Mg4PdIn2 in Cmmm, #65 by r²SCAN => ΔH_f -0.25 eV atom⁻¹
FeCoSb4 in P2/m, #10 by r²SCAN => μ_0M 0.013 T, degree of spin polarisation at the Fermi energy -52 %
PdSiSe in Pca21 by r²SCAN => pressure coefficient of the band gap dE_g/dP 27.9 meV/GPa, calculated bandgap volume deformation potential α_V -3.21 eV, calculated slope of the minimum direct gap vs. ln(V/V_0) -3.89 eV, bulk modulus (K) 115 GPa
CaFeAl9 in P6_3/mmc, #194 by r²SCAN => spectral width of the hyperbolic regime 0.00 eV, mean imaginary part of the interband dielectric function from 800 to 2500 nm 42
Y16Se16F15 in Pm by r²SCAN => fully spin-polarised energy range at the top of the valence band 2.12 eV, CBM offset between the two spin channels 0.03 eV
MnP3 in Pnma, #62 by r²SCAN => electric field gradient (EFG) V_zz at manganese nuclei 4.46 ×10²¹ V/m², EFG asymmetry parameter η at the Mn site 0.29, abs(C_Q) for Mn 35.6 MHz, highest ν_NQR(Mn) 10.5 MHz
SrCaGa2Sn2 in P6_3/mmc, #194 by r²SCAN => second-order elastic constant C11 101 GPa, second-order elastic constant C12 31.6 GPa, second-order elastic constant C13 24.4 GPa, second-order elastic constant C33 61.2 GPa, second-order elastic constant C44 36.3 GPa
Hf2Ru3Ir3 in Pmmm, #47 by r²SCAN => real part of the relative permittivity at 633 nm -11, optical dielectric constant (imaginary part, 633 nm) 23
Mg2CuIn3 in Cmcm, #63 by r²SCAN => mean Mg Bader volume 7.1 Å^3, mean Cu Bader volume 22.0 Å^3, mean In Bader volume 30.4 Å^3
Sr2Rh4Bi3 in Cmce by r²SCAN => resistivity–mean free path product along the worst axis 27.9 ×10⁻¹⁶ Ω m²
Sc2Cu4Ga3Al in P-4m2, #115 by r²SCAN => real part of the relative permittivity at 633 nm -4.1, optical dielectric constant (imaginary part, 633 nm) 11
CaNi2Si3 in Cmcm, #63 by r²SCAN => mean imaginary part of the interband dielectric function from 800 to 2500 nm 39
Ra4AmO5 in I4 by r²SCAN => cell volume per atom 22.2 Å3/atom
WNi9Ge2 in P4/mmm, #123 by r²SCAN => unscreened Drude plasma frequency ħω_p 2.67 eV, smallest eigenvalue of the unscreened plasma frequency tensor 1.71 eV, lowest-energy plasmon 17.89 eV, negative of the ratio of the real to the imaginary part of the permittivity at 633 nm 0.31, absorptance averaged over the solar spectrum in the opaque limit 37 %, VLT (10 nm film) 17 %
Pr2Mo2C3 in P2_1/c, #14 by r²SCAN => cell volume per atom 16.1 Å3/atom [experiment: volume = 15.66 Å³/atom (diffraction)]
Ta4C3 in C2/m, #12 by r²SCAN => real part of the relative permittivity at 633 nm 1.4, optical dielectric constant (imaginary part, 633 nm) 23
YPt3B in P2_1/m, #11 by r²SCAN => DOS at the Fermi level 0.24 per eV per atom
Mg3TaPd12 in P4/mmm, #123 by r²SCAN => resistivity–mean free path product along the worst axis 18.0 ×10⁻¹⁶ Ω m²
Rb2Mg3SiAs4 in C222, #21 by r2SCAN+rVV10 => second-order elastic constant C11 73.4 GPa, second-order elastic constant C12 12.2 GPa, second-order elastic constant C13 18.5 GPa, second-order elastic constant C22 38.4 GPa, second-order elastic constant C23 10.7 GPa, second-order elastic constant C33 70.6 GPa
ZrTi5Nb2 in Fmm2, #42 by r²SCAN => intraband plasma frequency 3.07 eV, root mean square (RMS) electron velocity on the Fermi surface 2.63 ×10⁵ m/s, ρ_0λ product 14.5 ×10⁻¹⁶ Ω m², minimum plasma frequency 2.71 eV, highest plasma frequency ω_p in any direction 3.60 eV, electrical resistivity times electron mean free path (ρ·λ) for transport along the best axis 10.8 ×10⁻¹⁶ Ω m²
Na2Ag2UTe4 in C2/m, #12 by r2SCAN+rVV10 => N(E_F) with SOC 0.28 per eV per atom
Y2GeP in Cmcm, #63 by r²SCAN => Y 4d partial density of states at the Fermi level per eV per Y atom 0.44, Ge 4s partial density of states at the Fermi level per eV per Ge atom 0.004, Ge 4p partial density of states at the Fermi level per eV per Ge atom 0.28, P 3p partial density of states at the Fermi level per eV per P atom 0.053
Au7In2Bi in Cmmm, #65 by r²SCAN => spectral width of the hyperbolic regime 0.00 eV, mean imaginary part of the interband dielectric function from 800 to 2500 nm 56
AgNO3 in R-3c by r²SCAN => electron density-of-states effective mass 4.4 m_0, N_c at room temperature 2.3e+20 per cm³, energy separation between the two lowest conduction bands 0.00 eV, effective mass of holes 3.1 m_0, hole DOS effective mass 6.6 m_0, 300 K effective density of valence-band states N_V 4.3e+20 per cm³